Computed values

Calculations on In5P2As3 (R3m) with PET-MAD-S 1.6+D3(BJ) (machine-learned potential) yield a volume of 27 Å³ per atom.
Calculations on ordered GaAl$_{0.5}$In$_{0.5}$O$_{3}$ (Cm) with PBEsol yield a volume of 11 Å³ per atom.
With r2SCAN, we obtain for Pt$_{6}$SiGe$_{2}$ (P$\bar{6}$) a volume of 15 Å³ per atom.
Calculations on Ta$_{2}$Mo (Fmmm) with SevenNet-0 (machine-learned potential) yield a volume of 17 Å³ per atom.
With PBEsol, we obtain for nickel trialuminide (R$\bar{3}$m) a volume of 14 Å³ per atom.
With PET-OMat-S (machine-learned potential), we obtain for B2 IrAl a volume of 14 Å³ per atom.
With PBE, we obtain for cooperite (platinum monosulfide) a volume of 19 Å³ per atom. Experimentally, it has a volume of 18.36 Å³/atom (diffraction).
Calculations on fct iron platinum with SevenNet-0 (machine-learned potential) yield a volume of 14 Å³ per atom. Experiment gives it a volume of 13.80 Å³/atom (diffraction).